Simulation summary

- tetragonal AsO4Sb [I41/amd, #141]: HSE06 computed bandgap 3.80 eV
- LiBiI [R-3m]: r2SCAN+rVV10 computed bandgap 0.50 eV
- hexagonal MgNNa [P-6m2, #187]: HSE06 computed bandgap 0.48 eV
- tetragonal BiCl4Li [I41/a, #88]: r2SCAN+rVV10 computed bandgap 4.01 eV
- O2PdRh delafossite: r2SCAN computed bandgap 0.00 eV [measured: band gap 0 eV (metallic, no gap)]
- trigonal MoO6Sc2 [P-31m, #162]: HSE06 computed bandgap 2.97 eV
- tetragonal O2SSeZr2 [P4mm, #99]: HSE06 computed bandgap 1.50 eV
- orthorhombic CsPdSb2Tl [Cmcm, #63]: r2SCAN+rVV10 computed bandgap 0.41 eV
- orthorhombic Nb2O10Sr3Ti [Cmcm, #63]: PBEsol computed bandgap 1.56 eV
- alpha-cristobalite GaO4P: HSE06 computed bandgap 6.63 eV [measured: GaO4P (P3121): band gap 7.1 eV]
- orthorhombic Li5N4Re [Pmmn, #59]: r2SCAN computed bandgap 3.32 eV
- hexagonal SiTaW [P-62m, #189]: PBE computed bandgap 0.00 eV
- K2Ta2WO9 [Cm]: HSE06 computed bandgap 3.24 eV
- Tl2TeCl6 [Fm-3m]: DD-r2SCANH with spin-orbit coupling computed bandgap 3.72 eV
- orthorhombic AsKLi2 [Pmmn, #59]: HSE06 computed bandgap 1.38 eV
- orthorhombic BiCaI [Cmcm, #63]: r2SCAN+rVV10 computed bandgap 0.00 eV
- rhombohedral HNaTe [R3m, #160]: HSE06 computed bandgap 2.83 eV
- rhombohedral AsBa2Cl [R-3m, #166]: G0W0 with spin-orbit coupling computed bandgap 2.23 eV
- antifluorite Na2O: HSE06 computed bandgap 3.54 eV
- Ti2CoGa8 [P4/mmm]: r2SCAN computed bandgap 0.00 eV
- orthorhombic Br2Li4S3Ti [Imm2, #44]: GW (G0W0@r2SCAN) computed bandgap 2.72 eV
- cubic Ba2O6PaSc [Fm-3m, #225], start: r²SCAN: GW (G0W0@r2SCAN) computed bandgap 6.22 eV
- orthorhombic LaSb2 [Cmce, #64]: r2SCAN+rVV10 computed bandgap 0.00 eV [measured: band gap 0 eV (a metal, no gap)]
- ZnGa2SiN4 [Pmn21]: HSE06 computed bandgap 4.14 eV